Within r2SCAN+U, KAgFe2O4 (P-3m1) is found to have a largest local moment of 4.02 μB, a μ_0M_s of 0.00 T and an energy advantage of parallel spin alignment over the best alternative arrangement of -2 meV per magnetic atom.

monoclinic PaIrSe4 (No. 10) was studied in DFT-r2SCAN, where its computed minimum direct band gap equals 1.11 eV.

NiAs-type titanium monosulfide (without spin polarization) was studied in DFT-PBE, where its ρ equals 4.47 g/cm³, its cohesive energy per atom equals 5.61 eV/atom and its N(E<sub>F</sub>) equals 0.70 per eV per atom. In experiments on TiS (P63/mmc), the density is 4.57 g/cm³ (x-ray).

Fe<sub>2</sub>NiLi<sub>2</sub>O<sub>5</sub> (Cmcm, no. 63) was studied in r2SCAN+U, where its atomic volume equals 9 Å³ per atom.

MnRb<sub>2</sub>OF<sub>4</sub> (P4/mmm, no. 123) was studied in r2SCAN+U, where its formation energy equals -2.7 eV/atom.

BeEuCl<sub>4</sub> (I4<sub>1</sub>/a, no. 88) was studied in DFT-r2SCAN, where its ρ equals 3.67 g/cm³, its decomposition energy (negative if stable) equals 27 meV per atom and its cohesive energy per atom equals 4.04 eV/atom.

Ru<sub>3</sub>NiMg<sub>2</sub>Sb<sub>2</sub> (P-4m2, no. 115) was studied in DFT-r2SCAN, where its atomic volume equals 15 Å³ per atom.

VCO<sub>3</sub> (R-3c, no. 167) was studied in DFT-r2SCAN, where its magnetic moment equals 0.6 μB/atom.

AlMn<sub>5</sub>Te<sub>8</sub> (P3m1, no. 156) was studied in r2SCAN+rVV10, where its largest local moment equals 4.37 μB, its μ_0M_s equals 0.00 T and its energy advantage of parallel spin alignment over the best alternative arrangement equals -141 meV per magnetic atom.

S<sub>2</sub>Br<sub>3</sub>ClO<sub>3</sub> (P-1, no. 2) was studied in r2SCAN+D4, where its magnetic moment equals 0.0 μB/atom.

Al<sub>3</sub>CoLi<sub>6</sub> (Pmm2, no. 25) was studied in DFT-PBE, where its atomic volume equals 16 Å³ per atom.

zinc aluminum telluride (C2/m, no. 12) was studied in r2SCAN+rVV10, where its ρ equals 4.74 g/cm³, its decomposition energy (negative if stable) equals 75 meV per atom and its cohesive energy per atom equals 3.22 eV/atom. As measured, ZnAl2Te4 (phase not stated) has a density of 4.95 g/cm³.

Within r2SCAN+U, RbCr2OF5 (I41md) is found to have a magnetic moment of 0.0 μB/atom.

Within DFT-PBE, spinel manganese thiochromite (Fd-3m, no. 227) is found to have a formation energy of -0.7 eV/atom.

Within r2SCAN+rVV10, sodium triborate (P2<sub>1</sub>, no. 4) is found to have a magnetic moment of 0.0 μB/atom.

AlLaSi<sub>2</sub> (P-3m1, no. 164) was studied in DFT-PBE, where its atomic volume equals 22 Å³ per atom. Experiment gives it a volume of 21.80 Å³/atom (diffraction).

SnInTm<sub>6</sub> (Fm-3m, no. 225) was studied in DFT-r2SCAN (remark: 4f moments left out), where its magnetic moment equals 0.4 μB/atom.

Within DD-r2SCANH with spin-orbit coupling, TiTl<sub>2</sub>O<sub>3</sub> (Pnma, no. 62) is found to have a DD-r²SCANH E<sub>g</sub>(min. direct) − E<sub>g</sub>(fundamental) of 0.04 eV.

Within G0W0 with spin-orbit coupling, ordered Ba<sub>0.5</sub>Sr<sub>0.5</sub>I<sub>2</sub> (P4/mmm, no. 123) is found to have a computed bandgap energy of 5.1 eV.

CsLaS2 (R-3m) was studied in DFT-r2SCAN, where its shear modulus equals 22 GPa and its Young's modulus (Y) equals 55 GPa.

Within an optimally tuned hybrid with spin-orbit coupling, Li<sub>2</sub>WO<sub>4</sub>·H<sub>2</sub>O (P2<sub>1</sub>, no. 4) is found to have a computed bandgap energy of 8.5 eV.

Lu2Mg2Co15 (R-3m) was studied in DFT-r2SCAN, where its atomic volume equals 13 Å³ per atom.

Within DFT-r2SCAN, Ga<sub>3</sub>Pt<sub>2</sub>Y (P6/mmm, no. 191) is found to have a formation energy of -0.8 eV/atom.

Within DFT-HSE06, ZrScLiO<sub>4</sub> (Pca2<sub>1</sub>, no. 29) is found to have a computed bandgap energy of 5.7 eV.

Na2PdC2 (Pnnm) was studied in DFT-r2SCAN, where its atomic volume equals 18 Å³ per atom.

TiAlAc<sub>2</sub>O<sub>6</sub> (R-3, no. 148) was studied in r2SCAN+U, where its ρ equals 8.44 g/cm³.

RuLaB (P4/nmm, no. 129) was studied in DFT-PBE, where its atomic volume equals 21 Å³ per atom.

Within PBE0, ScAgCs<sub>2</sub>F<sub>6</sub> (Fm-3m, no. 225) is found to have a magnetic moment of 0.0 μB/atom.

Within DFT-r2SCAN, PdTiSi (P-62m, no. 189) is found to have a formation energy of -0.8 eV/atom.

Within DFT-PBE, TiZrHf<sub>4</sub> (P-6m2, no. 187) is found to have a ρ of 10.92 g/cm³, a decomposition energy (negative if stable) of 24 meV per atom, a cohesive energy per atom of 6.16 eV/atom and a N(E<sub>F</sub>) of 0.79 per eV per atom.

Within DFT-r2SCAN, Sn<sub>2</sub>KAs<sub>2</sub> (P6<sub>3</sub>/mmc, no. 194) is found to have an atomic volume of 31 Å³ per atom.

Within r2SCAN+U, with Gd³⁺ and U = 5 eV, GdNaSiSe<sub>4</sub> (Pnma, no. 62) (U: 5, valence: 3) is found to have a top of the occupied 4f states (r2SCAN+U) of -7.7 eV and a lowest empty 4f level in r2SCAN+U of 4.3 eV.